| crystal | symmetry | case | theory | remark | result | experimental value |
|---|---|---|---|---|---|---|
| (100) TaNbWSi6 surface | Fmm2 | 6.9 Å film | r2SCAN+D3(BJ)-ATM+SOC | - | work function 4.08 eV | - |
| CdAt2 | P-3m1 | 2D form, 2 layers | rev-vdW-DF2 | - | electron affinity 4.36 eV | - |
| (11-20) LaYBiTe surface | R3m | 6.7 Å film | r2SCAN+SOC | doubtful: it includes the strain energy of another functional's geometry | surface energy 0.88 J/m² | - |
| (111) Sc6Sn2N surface | Fm-3m | 15.4 Å film | r2SCAN | - | surface energy 1.17 J/m² | - |
| Zr3TiSeTe7 | P3m1 | I_Te center (site 6 of 7), 1 in 21 | r2SCAN+rVV10 | - | density of states within about 0.4 eV of the Fermi level 0.410 states/eV per atom | - |
| Ag4Al3 | R3m | V_Ag× center (site 4 of 4), 28-atom cell, Al-rich | PBEsol | - | formation energy 0.90 eV | - |
| ZrCuGe | Pnma | (001) surface, 3.7 Å film | PET-OMat-S (machine-learned potential) | - | surface energy 1.67 J/m² | - |
| (110) Mg4La2PtAg surface | Amm2 | 5.8 Å film | r2SCAN | - | work function 3.43 eV | - |
| SnGe4Se3Te2 | Cm | V_Se× center (site 1 of 3), 30-atom cell, from the pure elements | AM05 | doubtful: it includes the strain energy of another functional's geometry | formation energy 2.23 eV | - |
| Hf3GeN2 | P63/mmc | V_Hf× center (6-fold site), 48-atom cell, from the pure elements | r2SCAN | doubtful | formation energy 2.50 eV | - |
| CdAs2 | Pna21 | - | r2SCAN | - | formation energy -0.15 eV per atom | CdAs2 (I4122): formation enthalpy = -23.4 kJ/mol (by electromotive force measurements) |
| cubic Hf3N4 | I-43d | - | r2SCAN | - | lattice constant a 6.707 Å | a = 6.701 Å (Th3P4 type) |
| RbScSe2O6 | P63mc | S substituting for O (4-fold site), 1 in 24 | r2SCAN+rVV10 | doubtful: it includes the strain energy of another functional's geometry | substitution energy 2.74 eV | - |
| YLuGe2O7 | C2 | H_i× center, 33-atom cell, from the pure elements | PBEsol | - | formation energy 1.79 eV | - |
| MgFePO5 | P1 | V_Fe× center, 32-atom cell | r2SCAN | - | calculated widest gap near the Fermi level 1.077 eV; calculated gap between filled and empty levels 1.077 eV | - |
| Cs2KRbTeSe5 | Cm | - | LDA | doubtful: it includes the strain energy of another functional's geometry | energy of mixing from Cs2KRbTe6 and Cs2KRbSe6 in the Cm structure -31.78 meV/atom | - |
| (110) V3Au2 surface | I4/mmm | 4.3 Å film | PBEsol | - | work function 4.65 eV | - |
| ScGaSi2O7 | C2 | - | r2SCAN | - | elastic Debye temperature 674.2 K | - |
| (110) Ag2Cu3Al8 surface | Cmmm | 6.8 Å film | PBEsol | doubtful | density of states within about 0.2 eV of the Fermi level 0.385 states/eV per atom | - |
| Ba3CaFe2O9 | P-3m1 | Ni_Fe center, 1 in 6 | PBEsol+DMFT | - | largest lasting moment of a d shell in the paramagnet 2.879 μB; largest instantaneous moment of a d shell 3.147 μB | - |
| Sc4SnSe2S | Imma | - | PET-MAD-S 1.6 (machine-learned potential) | - | shear modulus (Hill average) 39.43 GPa; Young's modulus (Hill average) 99.82 GPa; highest zone-centre vibration of the computed cell 265.0 cm⁻¹; energy of mixing from Sc4SnSe3 and Sc4SnS3 in the Cmmm structure 17.02 meV/atom; Poisson's ratio (Hill average) 0.266; longitudinal speed of sound in a polycrystal 5.080 km/s | - |
| spinel MgV2O4 | - | - | HISS | not the ground state | largest spin moment on one atom 1.679 μB | ordered moment = 0.47 μB (for V, the component along c, at a low temperature, by neutron diffraction, on a single crystal) |
| M-YTaO4 | C2/c | - | LDA | doubtful: it includes the strain energy of another functional's geometry | formation energy -3.65 eV per atom | formation enthalpy = -2067 kJ/mol (powder, 298 K, oxide melt solution calorimetry) |
| WMo4Se10 | Cm | sheet, 2 layers | HSE06+D3(BJ) | - | calculated smallest direct gap 1.860 eV; hole mass (harmonic mean over directions) 1.190 m_e | bulk Mo0.8W0.2Se2 (alloy, P63/mmc): smallest direct gap = 1.55 eV (single crystal, 300 K, A exciton transition energy, exciton binding not added, piezoreflectance) |